Computed values

Calculations on Mo2SrSi2C in P4/mmm with SOGGA11 yield an E_f of -0.33 eV atom⁻¹.
Calculations on SrPdO3 in C2/m with r²SCAN+D3(BJ)-ATM yield an E_f of -1.64 eV atom⁻¹.
With r2SCAN meta-GGA, we obtain for stannite-type ZnCu2SiTe4 (at 3 GPa) a V/N of 25.4 Å³/atom.
With r2SCAN meta-GGA, we obtain for Be3Cd2Zn2S7 in R3m a lowest optical phonon frequency at Γ (imaginary shown as negative) of 32.51 cm^-1, an average κ_L at 300 K of 8.102 W m-1 K-1, a lattice thermal conductivity perpendicular to the c axis at 300 K of 9.670 W m-1 K-1, a c-axis lattice thermal conductivity at 300 K of 4.965 W m-1 K-1 and a directionally averaged lattice thermal conductivity at 300 K without isotope scattering of 8.477 W m-1 K-1.
With MACE-MPA-0 (machine-learned potential), we obtain for YMgNO in P4/mmm (remark: without LO-TO splitting) an ω_max(Γ) of 510 cm^-1.
Calculations on V3GeS8 in Immm with r²SCAN+SOC yield an electronic DOS in a window of about ±0.4 eV centered on the Fermi energy of 0.393 states/eV per atom, a largest single-site spin moment (m_max) of 1.536 μB and a maximum absolute site-resolved orbital moment m_orb of 0.023 μB.
With PET-OMAD-S (machine-learned potential), we obtain for Zn3Au4Zr in P4/mmm a c44 of 43.03 GPa, a Voigt-Reuss-Hill Poisson ratio ν_VRH of 0.414, a longitudinal wave speed c_L in a polycrystal of 3.445 km s⁻¹, a polycrystalline shear wave velocity of 1.319 km s⁻¹ and a Debye temperature Θ_D from the average sound velocity of 175.1 K.
Experimentally, unstrained Al5C3N (P63mc) has a volume of 11.22 Å³/atom (diffraction). With DFT (PBEsol), we obtain for Al5C3N in P63mc (-0.5% strain applied along the [11-20] axis) a V/N of 11.3 Å³/atom.
Calculations on Ti3Te4 in R-3m with r²SCAN+rVV10 yield a net magnetization of 0.56 Bohr magnetons per atom.
With DFT-LDA, we obtain for ordered Hf0.75Ti0.25Se1.25Te0.75 in P3m1 (at 8 GPa) an electronic DOS in a window of about ±0.4 eV centered on the Fermi energy of 0.330 states/eV per atom.
With PBE0, we obtain for Al2ScCu3O6 in C2/m a calculated band gap E_g of 4.30 eV.
With vdW-DF-C09, we obtain for InPd7 in I4/mmm (+3% strain applied along the [100] axis) a calculated band gap E_g of 0.00 eV.
Calculations on Li2Ni3Ba in P6/mmm with r2SCAN meta-GGA yield an electronic DOS in a window of about ±0.2 eV centered on the Fermi energy of 0.438 states/eV per atom, a directionally averaged bare plasma frequency of 3.162 eV, an in-plane Drude plasma frequency of 3.476 eV, a Drude plasma energy ħω_p along the c axis of 2.413 eV, an orientationally averaged ρλ figure of merit of 19.24 10⁻¹⁶ Ω m² and a ρλ figure of merit for basal-plane transport of 15.69 10⁻¹⁶ Ω m².
Measurements on Ta2AlC (211 MAX phase, P63/mmc) find a Debye temperature of 326 K (calorimetric). With DFT (PBEsol), we obtain for Ta2AlC in R3m a Debye temperature Θ_D from the average sound velocity of 454.5 K.
With PET-OMat-S (machine-learned potential), we obtain for Sn2Mn2Ca in I4/mmm an E_f of -0.10 eV atom⁻¹.
With SG4, we obtain for Cu4Ag5 in I4/mmm a V/N of 14.4 Å³/atom.
Calculations on SnAl2MgO6 in R3 (biaxially strained by +1% in the (0001) plane) with DFT-LDA yield a V/N of 9.6 Å³/atom.
Calculations on ordered Sn0.5Ge0.5O2 in Cmmm (+3% equibiaxial strain in (001), other strain components zero) with evGW@r²SCAN yield a calculated E_g^dir of 2.934 eV.
With r2SCAN meta-GGA, we obtain for K2ThCu2S4 in C2/m (+0.5% biaxial strain in the (100) plane) (remark: without LO-TO splitting) an ω_max(Γ) of 310 cm^-1.
With HSE06 hybrid DFT, we obtain for In2Rh in P4/mmm a Debye temperature Θ_D from the average sound velocity of 283.2 K.
Calculations on Ta3NbCN3 in P3m1 with DFT (PBEsol) (remark: without LO-TO splitting) yield an ω_max(Γ) of 686 cm^-1.
When unstrained In2S3 (tetragonal defect spinel, I41/amd) is measured, the highest zone-centre phonon is 367 cm⁻¹ (Raman scattering). With r2SCAN meta-GGA, we obtain for In2S3 in R-3c ([0001], [1-100] shear strain component = +1.5%) (remark: without LO-TO splitting) an ω_max(Γ) of 344 cm^-1.
Calculations on B3As2Sb in Imm2 (+3% uniaxial strain along [010]) with DFT (PBEsol) yield a V/N of 15.3 Å³/atom.
Calculations on ordered CuGa0.5Al0.5Te2 in I-4 with DFT (PBEsol) yield a bulk modulus B of 57 GPa.
With DFT (PBEsol), we obtain for In2LaKI5Cl in P1 an E_f of -1.30 eV atom⁻¹.
Calculations on TaMoS4 in P1 with r²SCAN+D3(BJ) yield a lattice constant a of 3.258 angstrom, a cell length b of 5.648 angstrom, a cell parameter along the c axis of 6.327 angstrom, a mass per unit volume of 6.053 g/cm³, an avg. NN distance r_NN of 2.422 angstrom and an average distance between Mo and its 6 nearest neighbours of 2.419 angstrom.
Calculations on ordered Pd2Ge0.5Si0.5 in P4/mmm with PET-OMat-S (machine-learned potential) (remark: without LO-TO splitting) yield an ω_max(Γ) of 338 cm^-1.
Calculations on In2BSb3 in P3m1 with r²SCAN+SOC yield an E_f of 0.21 eV atom⁻¹.
With r²SCAN+SOC, we obtain for Pd3RhSc4 in P4/mmm (remark: doubtful) an electronic DOS in a window of about ±0.2 eV centered on the Fermi energy of 0.533 states/eV per atom.
With PET-MAD-S 1.6 (machine-learned potential), we obtain for Ga2MoTi3 in P4/mmm an E_f of -0.41 eV atom⁻¹.
Calculations on LuScIn4S8 in C2/m with r²SCAN+SOC yield an E_f of -1.22 eV atom⁻¹.
With HSE06+D3(BJ), we obtain for 2H-TaS2 (+3% equibiaxial strain in (0001), other strain components zero) a calculated band gap E_g of 0.00 eV.